Simulation summary

When the (0001) surface of hcp La (space group P63/mmc) (8.9 Å film) is calculated with PBEsol, the mean density of states in a window of roughly ±0.2 eV centred on EF is 2.366 states/eV per atom.
When GeSi4C (space group P3m1, No. 156) is calculated with r²SCAN, the mean density of states in a window of roughly ±0.4 eV centred on EF is 0.050 states/eV per atom.
We ran revPBE on a slab cut parallel to the (001) plane of aluminum nitride (t ≈ 8 Å, outermost Al atoms replaced with In) and found that its VBM depth below vacuum is 1.65 eV.
We ran PET-OMat-S+D3(BJ) (machine-learned potential) on HfZr2Se6 (space group P-31m, No. 162) and found that its heat of formation is -1.34 eV/atom.
When the point defect Sb_{Ru} in ruthenium oxide (space group P42/mnm, No. 136) (substituted fraction x = 1/8) is calculated with PBEsol, the substitution energy is -0.66 eV.
When MoReS2Te2 (space group Cm, No. 8) is calculated with r2SCAN+rVV10, the mean density of states in a window of roughly ±0.2 eV centred on EF is 0.394 states/eV per atom.
We ran WC on the (100) surface of LaAlO3 (space group I4/mcm) (8.1 Å film) (remark: doubtful: it includes the strain energy of another functional's geometry) and found that its surface energy γ is 1.60 J m-2.
We ran PBE on Zr2OsCu (space group P4/mmm, No. 123) and found that its lattice constant a is 3.261 Å, its c-axis length is 6.639 Å, its crystallographic density Dx is 10.26 g cm⁻³, its mean distance to the closest neighbouring atom is 2.838 Å and its minimum atomic pair distance r_min is 2.835 Å.
When the point defect Sn_{As} (site 2 of 5) in Al6As5Sb (space group P3m1, No. 156) (substituted fraction x = 1/20) is calculated with PBE (remark: doubtful), the substitution energy is 1.97 eV.
We ran PBEsol on the (010) surface of Th2SiGe (space group Pmc21) (5.9 Å film) and found that its surface energy γ is 1.53 J m-2.
We ran LDA on the (100) surface of CaCdF4 (space group Pmmn) (7.8 Å film) (remark: doubtful: it includes the strain energy of another functional's geometry) and found that its surface energy γ is 0.75 J m-2.
Experiment gives bulk HfSiS (PbFCl-type tetragonal, P4/nmm) a band gap of 0 eV (metallic, no gap). When the (100) surface of HfSiS (space group P4/nmm) (3.5 Å film) is calculated with RPBE, the calculated energy gap is 0.00 eV.
When Al2In2AsSb3 (space group Cmm2, No. 35) is calculated with PET-OMat-S (machine-learned potential), the highest zone-center phonon frequency of the computed cell is 305.9 1/cm and the energy relative to the composition-weighted average of In4AsSb3 and Al4AsSb3 in their P-43m forms is 11.93 meV per atom.
When an ultrathin sheet of HfZrS4 (space group C2/m, No. 12) (2-layer stack) is calculated with r2SCAN+D3(BJ), the energy of cleavage is 0.35 J m-2.
We ran PBE on a neutral C vacancy in tetragonal SrC2 (space group I4/mmm) (48-atom cell) and found that its net μ_spin per cell is 2 μB and its largest atomic spin magnetic moment is 1.438 μB.
We ran r²SCAN on Ga2BAs3 (space group P3m1, No. 156) and found that its lattice constant a is 3.811 Å, its c-axis length is 9.415 Å, its crystallographic density Dx is 5.259 g cm⁻³, its mean distance to the closest neighbouring atom is 2.263 Å and its minimum atomic pair distance r_min is 2.069 Å.